Computed values

[MEAM (force field)] B2 MnNi (space group Pm-3m, cubic): V/N = 12 A^3/atom; vs expt.: volume 13.23 Å³/atom (diffraction)